## BHfZr in P2/m, (001) in-plane biaxial strain of +1.6%
DFT (r2SCAN) results
length of lattice vector a: 5.606 Å
lattice parameter b: 3.231 Å
cell parameter along the c axis: 11.38 Å
mass per unit volume: 9.158 g/cm3
mean nearest-neighbor separation: 2.488 Å
smallest first-neighbour distance of zirconium: 2.530 Å

## AuCoIn<sub>4</sub>Sr<sub>2</sub> in Amm2
DFT (r2SCAN) results
remark: doubtful: the k-mesh, or the interpolation on it, may be too coarse
length of lattice vector a: 7.898 Å
cell parameter along the c axis: 11.35 Å

## Ga<sub>3</sub>MgNi<sub>4</sub> in R-3m, under an applied pressure of 2 GPa
DFT (r2SCAN) results
length of lattice vector a: 4.089 Å
cell parameter along the c axis: 20.02 Å
mass per unit volume: 8.043 g/cm3
mean nearest-neighbor separation: 2.442 Å
smallest first-neighbour distance of gallium: 2.381 Å
largest Ga–ligand distance in the first coordination shell: 2.939 Å

## CoGaNi<sub>2</sub>O<sub>6</sub> in R3, (0001) in-plane biaxial strain of +3%
DFT (r2SCAN) results
length of lattice vector a: 5.012 Å
cell parameter along the c axis: 12.88 Å
mass per unit volume: 6.080 g/cm3
mean nearest-neighbor separation: 1.923 Å
smallest first-neighbour distance of nickel: 1.904 Å
largest Ni–ligand distance in the first coordination shell: 2.083 Å

## LiH<sub>4</sub>PCO<sub>3</sub> in P2<sub>1</sub>/c
r²SCAN+D3(BJ) results
length of lattice vector a: 9.169 Å
lattice parameter b: 4.561 Å
cell parameter along the c axis: 9.273 Å
mass per unit volume: 1.758 g/cm3
mean nearest-neighbor separation: 1.279 Å
lattice angle β of the conventional cell: 96.60 °
lab value: a = 9.267, b = 4.604, c = 9.384 Å (single crystal, 85 K, single-crystal X-ray diffraction, on the paper's own axes)

## hexagonal Sb<sub>2</sub>Te, under an applied pressure of 1 GPa
r²SCAN+D3(BJ) results
length of lattice vector a: 4.290 Å
cell parameter along the c axis: 17.39 Å
mass per unit volume: 6.668 g/cm3
mean nearest-neighbor separation: 2.976 Å
avg. 1NN shell distance (Sb site): 2.991 Å
lab value: Sb2Te (P-3m1) at ambient pressure: a = 4.272, c = 17.633 Å

## Ag<sub>2</sub>Cu<sub>2</sub>Ir<sub>2</sub>Ni in P1, ordering with Cm symmetry, 46% of pairs unlike
DFT (r2SCAN) results
length of lattice vector a: 3.735 Å
lattice parameter b: 4.634 Å
cell parameter along the c axis: 6.170 Å
mass per unit volume: 13.49 g/cm3
mean nearest-neighbor separation: 2.587 Å

## L12 Pd3Sn in Pm-3m
DFT (r2SCAN) results
length of lattice vector a: 4.008 Å
mass per unit volume: 11.30 g/cm3
mean nearest-neighbor separation: 2.834 Å
smallest first-neighbour distance of tin: 2.834 Å
largest Sn–ligand distance in the first coordination shell: 2.834 Å
lab value: a = 3.976 Å (L1_2)

## Ir<sub>7</sub>Pt in Fmm2, under uniaxial strain of -1.5% in the [001] direction
DFT (r2SCAN) results
length of lattice vector a: 5.489 Å
lattice parameter b: 8.989 Å
cell parameter along the c axis: 9.332 Å
mass per unit volume: 22.23 g/cm3
mean nearest-neighbor separation: 2.700 Å
smallest first-neighbour distance of platinum: 2.705 Å

## GeO<sub>8</sub>Sn<sub>3</sub> in Pmmm, (010) in-plane biaxial strain of +0.5%
DFT (r2SCAN) results
length of lattice vector a: 3.148 Å
lattice parameter b: 6.582 Å
cell parameter along the c axis: 6.696 Å
mass per unit volume: 6.662 g/cm3
mean nearest-neighbor separation: 1.995 Å
smallest first-neighbour distance of oxygen: 1.928 Å

## BaLa2O4 in Cmcm, -0.75% uniaxial strain along [100]
DFT (r2SCAN) results
length of lattice vector a: 3.601 Å
lattice parameter b: 12.05 Å
cell parameter along the c axis: 11.79 Å
mass per unit volume: 6.219 g/cm3
mean nearest-neighbor separation: 2.438 Å
smallest first-neighbour distance of lanthanum: 2.354 Å

## CH<sub>4</sub>N<sub>2</sub>Te in P2<sub>1</sub>2<sub>1</sub>2, under an applied pressure of 0.5 GPa
r²SCAN+D3(BJ) results
remark: doubtful
length of lattice vector a: 4.351 Å

## Ti4CoCu3 in I4mm, +1.6% biaxial strain in the (001) plane
DFT (r2SCAN) results
length of lattice vector a: 4.379 Å
cell parameter along the c axis: 11.68 Å
mass per unit volume: 6.542 g/cm3
mean nearest-neighbor separation: 2.541 Å
smallest first-neighbour distance of cobalt: 2.515 Å
largest Co–ligand distance in the first coordination shell: 3.101 Å

## MoNbS<sub>8</sub>Ti<sub>2</sub> in Pmm2, under uniaxial strain of -2% in the [100] direction
r²SCAN+rVV10 results
length of lattice vector a: 3.233 Å
lattice parameter b: 12.19 Å
cell parameter along the c axis: 5.752 Å
mass per unit volume: 3.965 g/cm3
mean nearest-neighbor separation: 2.420 Å
smallest first-neighbour distance of sulfur: 2.415 Å

## AuBa<sub>2</sub>CoN in P4/mmm, (001) in-plane biaxial strain of -0.5%
DFT (r2SCAN) results
length of lattice vector a: 5.718 Å
cell parameter along the c axis: 3.541 Å
mass per unit volume: 7.809 g/cm3
mean nearest-neighbor separation: 2.525 Å
smallest first-neighbour distance of nitrogen: 1.771 Å
largest N–ligand distance in the first coordination shell: 1.771 Å

## NNbNiO in P4/nmm
DFT (r2SCAN) results
length of lattice vector a: 3.248 Å
cell parameter along the c axis: 7.110 Å
mass per unit volume: 8.039 g/cm3
mean nearest-neighbor separation: 2.137 Å

## In<sub>5</sub>N<sub>2</sub>P<sub>2</sub>Sb in R3m, under an applied pressure of 3 GPa
DFT (r2SCAN) results
length of lattice vector a: 3.913 Å
cell parameter along the c axis: 50.02 Å
mass per unit volume: 5.903 g/cm3
mean nearest-neighbor separation: 2.334 Å
smallest first-neighbour distance of indium: 2.125 Å
largest In–ligand distance in the first coordination shell: 2.518 Å

## V5Co in Cmmm, +0.75% biaxial strain in the (001) plane
DFT (r2SCAN) results
length of lattice vector a: 2.970 Å
lattice parameter b: 12.44 Å
cell parameter along the c axis: 4.115 Å
mass per unit volume: 6.854 g/cm3
mean nearest-neighbor separation: 2.526 Å
smallest first-neighbour distance of cobalt: 2.515 Å

## C<sub>13</sub>H<sub>12</sub>N<sub>2</sub>O<sub>2</sub> in P-1
HSE06+D3 results
length of lattice vector a: 6.638 Å
lattice parameter b: 8.909 Å
cell parameter along the c axis: 10.61 Å
mass per unit volume: 1.383 g/cm3
mean nearest-neighbor separation: 1.149 Å
smallest first-neighbour distance of carbon: 1.081 Å
lab value: a = 6.737, b = 9.515, c = 10.495 Å (single crystal, 298 K, single-crystal X-ray diffraction, on the paper's own axes)

## CoFeNi<sub>6</sub> in Cmcm, (010) in-plane biaxial strain of -0.5%
DFT (PBEsol) results
length of lattice vector a: 4.893 Å
lattice parameter b: 13.99 Å
cell parameter along the c axis: 4.891 Å
mass per unit volume: 9.263 g/cm3
mean nearest-neighbor separation: 2.437 Å
smallest first-neighbour distance of nickel: 2.421 Å

## AgAl<sub>4</sub>CoNiPt in Pmmm
DFT (PBEsol) results
length of lattice vector a: 2.878 Å
lattice parameter b: 5.875 Å
cell parameter along the c axis: 6.264 Å
mass per unit volume: 8.287 g/cm3
mean nearest-neighbor separation: 2.520 Å

## MnCu3Fe6Al6 in C2, +0.5% biaxial strain in the (010) plane
DFT (PBEsol) results
length of lattice vector a: 4.951 Å
lattice parameter b: 16.18 Å
cell parameter along the c axis: 4.951 Å
mass per unit volume: 6.618 g/cm3
mean nearest-neighbor separation: 2.418 Å
smallest first-neighbour distance of copper: 2.454 Å

## P<sub>2</sub>SiZr<sub>6</sub> in P-62m
DFT (r2SCAN) results
length of lattice vector a: 7.184 Å
cell parameter along the c axis: 3.838 Å
mass per unit volume: 6.171 g/cm3
mean nearest-neighbor separation: 2.750 Å

## C<sub>3</sub>Cr<sub>5</sub>Ga<sub>2</sub> in R-3m
DFT (r2SCAN) results
length of lattice vector a: 2.870 Å
cell parameter along the c axis: 44.13 Å
mass per unit volume: 6.891 g/cm3
mean nearest-neighbor separation: 2.090 Å
smallest first-neighbour distance of carbon: 1.929 Å
largest C–ligand distance in the first coordination shell: 2.053 Å